Computed values

Crystal & Symmetry & Case & Functional & Volume [Å³/atom] & measured \\
\hline
Ta$_{3}$Sm$_{2}$O$_{8}$S$_{2}$ & #58 & - & r2SCAN & 14.2 & - \\
GaTmTe$_{2}$ & #166 & - & r2SCAN+rVV10 & 29.9 & - \\
Al$_{3}$Co$_{5}$Sm$_{4}$Ba$_{12}$O$_{30}$ & #1 & - & r2SCAN & 15.3 & - \\
Sr2Bi2Te5 & P-3m1 & - & vdW-DF-cx & 35.1 & - \\
chalcopyrite lithium gallium selenide & - & - & r2SCAN & 23.4 & LiGaSe2 (Pna21): volume = 22.98 Å³/atom (diffraction) \\
β-molybdenum disilicide & #180 & - & r2SCAN & 13.3 & MoSi2 (I4/mmm): volume = 13.42 Å³/atom (diffraction) \\
InCr4S8 & F-43m & - & r2SCAN & 19.6 & - \\
Cd30OTe24Se6 & Cm & no spin & r2SCAN+rVV10 & 32.9 & - \\
Pd$_{3}$La$_{7}$ & #186 & - & r2SCAN & 30.8 & - \\
Sc$_{2}$SiS & #166 & - & r2SCAN & 19.2 & - \\
HT-lithium cobalt oxide & - & - & r2SCAN & 7.9 & volume = 8.06 Å³/atom (diffraction) \\
Al31HfO48 & R3 & - & r2SCAN & 8.6 & - \\